tetragonal Co2Fe6N (I4/mmm) | PBEsol | volume 10 Å³/atom
orthorhombic SnMgSr (Pnma) | PBEsol | volume 29 Å³/atom [experimental value: volume = 29.35 Å³/atom (diffraction)]
La2CuSn4 (Pm) | PBEsol | volume 26 Å³/atom
hexagonal RhIrTa (P6_3/mmc) | PBEsol | volume 15 Å³/atom
tetragonal AuAgTa3 (I4mm) | SevenNet-l3i5 (machine-learned potential) | volume 18 Å³/atom
rhombohedral NiSeS (R-3m) | rVV10 | volume 18 Å³/atom
orthorhombic W3Ta5Nb (Imm2) | MACE-MPA-0 (machine-learned potential) | volume 17 Å³/atom
tetragonal Y2MgCa (P4/mmm) | r2SCAN+SOC | volume 33 Å³/atom